NiRb3F7 (P4/mbm) / r2SCAN / unit cell dimension a 7.923 angstrom / cell length c 5.846 angstrom [measured: a = 7.978, c = 5.857 Å (diffraction)]
ZnBaS2O8 (P-3), neutral point defect S_i, relative to the pure elements, supercell of 36 atoms / PBEsol / formation energy 3.24 eV
IrAl5 (I4/mcm), neutral Al interstitial, 24-atom cell, Ir-rich / r2SCAN / formation energy 2.01 eV
YZr2Ga, (110) film, about 8 Å thick (on the ordered crystal's own axes), with Ti for the outermost Zr / HSE06 / N(E) within ~0.2 eV of EF 0.557 states/eV per atom / electron spin polarization in an energy window around EF 13.46 % / largest local magnetic moment (spin contribution) 1.194 μ_B